DFT results

| Crystal | Symmetry | System | Functional | Remark | Result | lab value |
|---|---|---|---|---|---|---|
| AgZn2GaO4 | Ama2 | - | vdW-DF-cx | doubtful: it includes the strain energy of another functional's geometry | energy relative to the I-42m order 44.15 meV/atom | - |
| Zr6Co4AgAu | I4/mmm | +1% axial strain in the [001] direction | PET-MAD-S 1.6 (machine-learned potential) | - | volume 17 Å³ per atom | - |
| Hf4Si2CN | P-3m1 | - | optB86b-vdW | - | formation energy -1.1 eV per atom | - |
| C14H8AuP6O2 | P-1 | at 3 GPa | TM | - | density of states within about 0.4 eV of the Fermi level 0.090 states/eV per atom | - |
| ScICl | P1 | +1.5% biaxial strain in the (001) plane | r²SCAN+D3(BJ) | - | volume 29 Å³ per atom | - |
| chalcopyrite magnesium silicon arsenide | I-42d | - | DFT-HSE06 | - | theoretical band gap 1.8 eV | band gap 1.83 eV |
| CaAu4Bi2 | R-3m | - | DFT-HSE06 | - | density of states within about 0.2 eV of the Fermi level 0.273 states/eV per atom | - |
| Mg4ZrTaFe2Rh8 | I4/mmm | - | MS-B86bl | doubtful: the average over energy may be far from the value at the Fermi level itself, and can even change the other way | density of states within about 0.4 eV of the Fermi level 0.343 states/eV per atom; spin polarisation near the Fermi level -29.44 % | - |
| Sr2Mg2ZnAu3Ga4 | Cm | - | DFT-r2SCAN | - | formation energy -0.6 eV per atom | - |
| Sn3SSe3Te2 | P3m1 | - | r²SCAN+D3(BJ) | - | volume 28 Å³ per atom | - |
| ZrTi2N3 | I4/mmm | - | DFT-PBEsol | - | volume 10 Å³ per atom | - |
| In6NPAs4 | Pm | - | DFT-r2SCAN | - | formation energy -0.3 eV per atom | - |
| Pb2HgSeTe2 | I4/mmm | - | DFT-PBEsol | - | density of states within about 0.2 eV of the Fermi level 0.218 states/eV per atom | - |
| Au7Cu | I4/mmm | - | DFT (LDA) | doubtful: it includes the strain energy of another functional's geometry | formation energy 0.0 eV per atom | - |
| 15R-silicon carbide | - | -0.8% axial strain in the [1-100] direction | DFT-r2SCAN | - | mean transverse strain 0.110 % | - |
| SrPd3B | Imma | - | vdW-DF2 | - | volume 20 Å³ per atom | - |
| BiMoN3 | Ama2 | -1% axial strain in the [100] direction | SCAN | - | electron effective mass 0.43 electron masses | - |
| Ti5WCo4 | P4/mmm | - | PET-OMat-S (machine-learned potential) | - | lowest optical phonon at the zone centre (negative if imaginary) 57.87 cm⁻¹ | - |
| CaPd2SiP | I4mm | -1% axial strain in the [100] direction | DFT-PBEsol | - | volume 17 Å³ per atom | - |
| AgGaSO | Pc | P1 order with 50% unlike pairs | DFT-HSE06 | - | median energy of the optical transitions 7.294 eV | - |
| Ta3Cu4 | I4/mmm | - | SCAN | doubtful: it includes the strain energy of another functional's geometry | formation energy 0.1 eV per atom | - |
| thallium(I) oxide (Tl2O) | R-3m | +0.75% axial strain in the [11-20] direction | r²SCAN+D3(BJ) | - | energy relative to the unstrained cell 0.127 meV/atom; uniaxial stress, positive in tension 0.311 GPa | - |
| CuHg2GaTe4 | I-4 | - | DFT-HSE06 | - | theoretical smallest direct gap 0.564 eV | - |
| Ti2SiPTe2 | P-4m2 | - | DFT-HSE06 | - | density of states within about 0.2 eV of the Fermi level 0.252 states/eV per atom | - |
| InMnGaBr6 | P312 | - | DFT-PBEsol | - | hole mass (harmonic mean over directions) 0.591 m_e; largest spin moment on one atom 4.341 μB; magnetocrystalline anisotropy (positive for an easy axis) 0.015 meV/atom; magnetocrystalline anisotropy per volume (positive for an easy axis) 0.079 MJ/m³; orbital moment of the most magnetic element 0.015 μB | - |
| InCuS | R-3m | - | vdW-DF-cx | doubtful: the k-mesh, or the interpolation on it, may be too coarse | density of states within about 0.4 eV of the Fermi level 0.360 states/eV per atom | - |
| Cs2CrBr6 | Fm-3m | +1% axial strain in the [110] direction | DFT-r2SCAN | - | density 4.282 g/cm³; mean distance to the nearest neighbour 2.787 Å; shortest distance from Cr to its first shell of neighbours 2.498 Å; longest distance from Cr to its first shell of neighbours 2.503 Å; mean transverse strain -0.349 % | - |
| TlSbSe2 | R-3m | - | PET-OMat-S (machine-learned potential) | - | shear modulus (Hill average) 17.95 GPa; Young's modulus (Hill average) 46.15 GPa; elastic constant C11 61.36 GPa; elastic constant C12 18.61 GPa; elastic constant C13 27.91 GPa; elastic constant C33 50.89 GPa | - |
| SrMg2P2O8 | R-3 | - | MACE-MPA-0 (machine-learned potential) | - | bulk modulus 64 GPa | - |
| Sr6N2BiSb | Fm-3m | - | DFT-r2SCAN | - | lattice constant a 10.42 Å; density 5.186 g/cm³; mean distance to the nearest neighbour 2.822 Å | - |
| Al2IBr | C2/m | lattice parameters set to Ga2IBr values | rev-vdW-DF2 | - | mean distance to the nearest neighbour 2.580 Å; mean distance from the Al site to its first shell of neighbours 2.523 Å | - |
| GdAu2Li | Fm-3m | - | TASK | - | magnetic moment 2.0 μB per atom | - |